Simulation summary

| crystal | symmetry | case | measured | theory | remark | result |
|---|---|---|---|---|---|---|
| ordered TlInI0.5Cl0.5Br | P4mm | uniaxial strain ε = -2.4% along [110] | - | DFT-PBE | - | unit cell dimension a 5.719 Å; lattice constant c 8.540 Å; mass per unit volume 5.713 g/cm³; mean NN distance 3.260 Å; d_min(Br–first shell) 3.224 Å; longest Br bond length in the first coordination shell 4.376 Å |
| AsLi2NbO6 | R3 | under uniaxial strain of +3% in the [0001] direction, other dimensions fixed | - | DFT-PBEsol | - | mean NN distance 1.910 Å; d_min(Nb–first shell) 1.917 Å; longest Nb bond length in the first coordination shell 2.079 Å |
| Al2LaO6Y | P4/mmm | - | - | SevenNet-l3i5 (machine-learned potential) | - | formation energy from the elements -3.25 eV atom⁻¹ |
| SnSi5C6 | P3m1 | -1.5% uniaxial strain along [11-20] | - | GFN1-xTB (tight binding) | - | reciprocal of the direction-averaged inverse hole effective mass 1.167 m_e; strain energy 2.898 meV per atom; σ_uniaxial (tensile > 0) -5.373 GPa |
| Ir2TiZn | Fm-3m | (111) plane strained biaxially by -1.6% | - | PET-OMAD-S (machine-learned potential) | - | volume 13.6 Å³/atom |
| HfNiSi | F-43m | (001) plane strained biaxially by -2.25% | - | PET-OMat-S (machine-learned potential) | - | volume 15.5 Å³/atom |
| 4H-SiC | P63mc | started as P63mc (form 1) | electronic permittivity = 6.78 (4-layer polytype, along c, fit to measured refractive indices) | DFT-PBE | - | softest optical mode frequency at q = 0 (negative if unstable) 190.9 cm^-1; average high-frequency dielectric constant 7.125 |
| CGaMo2 MAX phase | - | (11-20) plane strained biaxially by -2.4% | - | DFT-PBEsol | - | density of states N(E) averaged over approximately E_F ± 0.2 eV 0.548 states/eV per atom; strain energy 17.87 meV per atom; half-trace of the in-plane stress tensor (compression negative) -9.082 GPa |
| H2Sr | Fm-3m | - | H2Sr (distorted PbCl2 type, Pnma): density = 3.27 g/cm³ | DFT-PBEsol | - | mass per unit volume 3.054 g/cm³; mean NN distance 2.511 Å; unit cell dimension a 5.798 Å; average nearest-neighbor distance at the 4-coordinate H site 2.511 Å |
| Ag3VO4 | C2/c | -0.75% biaxial strain in the (001) plane | unstrained Ag3VO4 (C2/c): highest zone-centre phonon = 822 cm⁻¹ (powder, 295 K, Raman spectroscopy) | DFT-PBEsol | without LO-TO splitting | highest-frequency Γ mode without LO–TO splitting 803 cm^-1 |
| ordered Cd0.2Mg0.8O | Cm | - | - | DFT-PBE | - | CBM effective mass 0.31 m_e |
| Li7Mg | P-6m2 | - | - | MACE-MPA-0 (machine-learned potential) | - | Voigt–Reuss–Hill shear modulus 4.79 GPa; Young's modulus E in the Hill approximation 13.10 GPa; c11 20.43 GPa; c12 18.00 GPa; c13 6.48 GPa; c33 48.84 GPa |
| ordered Ga0.5Al0.5N | P3m1 | - | - | MACE-MPA-0 (machine-learned potential) | - | softest optical mode frequency at q = 0 (negative if unstable) 173.3 cm^-1 |
| Hf3ScTi4Si8 | Pm | - | - | DFT-PBEsol | - | unit cell dimension a 6.717 Å; b lattice parameter 3.669 Å; lattice constant c 10.19 Å; mass per unit volume 6.589 g/cm³; mean NN distance 2.512 Å; conventional unit cell angle β 90.14 degrees |
| Fe2LaO6Sb | R3 | - | - | PET-OMat-S (machine-learned potential) | - | bulk modulus B_0 100 GPa |
| CMoNTi | P3m1 | - | - | PET-OMAD-S (machine-learned potential) | - | formation energy from the elements -0.65 eV atom⁻¹ |
| C6HfTa5 | P-3m1 | - | - | DFT-PBE | doubtful: it includes the strain energy of another functional's geometry | formation energy from the elements -0.76 eV atom⁻¹ |
| InSbTe3 | - | ultrathin sheet | - | DFT-PBE | - | mean NN distance 2.987 Å; vertical height h between the lowest and highest atoms 7.289 Å; unit cell dimension a 4.272 Å; b lattice parameter 7.405 Å; average nearest-neighbor distance at the 6-coordinate In site 3.054 Å |
| AlNaTe2 | I4/mcm | - | - | DFT-r2SCAN | - | calculated minimum direct band gap 1.691 eV |
| MoN2Ti3 | Pc | - | - | DFT-r2SCAN | doubtful: it includes the strain energy of another functional's geometry | total energy with respect to the Imm2-ordered phase -22.05 meV per atom |
| Cu2MnGaSe4 | I-4 | +1% uniaxial strain along [001], other dimensions held | - | DFT-PBEsol | - | density of states N(E) averaged over approximately E_F ± 0.2 eV 0.316 states/eV per atom; degree of spin polarisation around E_F 99.85 %; maximum site-projected spin moment 3.835 μB; strain energy 0.505 meV per atom; σ_uniaxial (tensile > 0) 0.881 GPa |
| ordered CuGa0.5Al0.5O2 | P-3m1 | lattice parameters set to Cu2InAlO4 values | - | DFT-PBE | doubtful | reciprocal of the direction-averaged inverse hole effective mass 4.092 m_e |
| ordered Al2P0.5Sb0.5Bi | P3m1 | - | - | DFT-r2SCAN | - | softest optical mode frequency at q = 0 (negative if unstable) 32.21 cm^-1 |
| Cu4VNi3O8 | R-3m | - | - | PBE+U | - | net magnetization 0.31 μ_B/atom |